DFT results

With PBEsol, we obtain for a neutral scandium-site vacancy (VSc) in Sc2IrCo3 (space group R-3m) (24-site supercell) a mean density of states in a window of roughly ±0.4 eV centred on E_F of 1.189 states/eV per atom, a degree of spin polarisation around E_F of -29.32 %, a total spin magnetic moment of the cell of 7.086 μ_B and a highest spin moment of any atom of 0.702 μ_B. Calculations on the (11-20) surface of BaSrZn2Sn2 (space group P-3m1) (6.9 Å film) with r2SCAN yield an E_vac − E_F of 3.57 eV. Calculations on the (100) surface of LaRhAsO (space group P4/nmm) (4.1 Å film) with r2SCAN yield a surface energy of 1.06 J m-2. Calculations on the (100) surface of La3Bi2Te (space group Immm) (9.2 Å film) with PET-OMAD-S (machine-learned potential) yield a surface energy of 0.67 J m-2. With HSE06, we obtain for Na5AuCl4 (space group C2/m) a formation energy from the elements of -1.53 eV per atom. With rMS-RPBEl, we obtain for a (110)-oriented film of Pd2InAl (~9 Å thick, outermost Al replaced by Ga) an E_vac − E_F of 4.45 eV. With GAM, we obtain for SmCoGe (space group Pnma) (remark: doubtful) a magnetic moment of 1.78 Bohr magnetons per atom. Calculations on neutral antisite yttrium on the copper sublattice (YCu) in YCu4Zn2 (space group I4/mmm) (28-atom cell, chemical potentials of the pure elements) with LDA (remark: doubtful: it includes the strain energy of another functional's geometry) yield an E_f of 0.91 eV. As measured, NaCdAs (Pnma) has a volume of 22.71 Å³/atom (diffraction). With r2SCAN, we obtain for NaCdAs (space group Pnma) a volume per atom of 22.7 Å³ per atom. With r2SCAN, we obtain for the (100) surface of LaScP (space group I4/mmm) (film 8.3 angstroms in thickness) an E_vac − E_F of 2.98 eV. Calculations on a neutral carbon-site vacancy (VC) in Cr3CAs (space group Cmcm) (30-site supercell) with PBEsol+DMFT (remark: not the ground state) yield a largest long-lived d-shell local moment in the paramagnetic state of 0.865 μ_B and a highest instantaneous on-site magnetic moment of the d electrons of 2.177 μ_B. With r2SCAN, we obtain for a neutral zirconium-site vacancy (VZr) (12-fold site) in Zr3B4 (space group Immm) (supercell size: 35 atoms, chemical potential limit: B-rich) an E_f of 4.33 eV.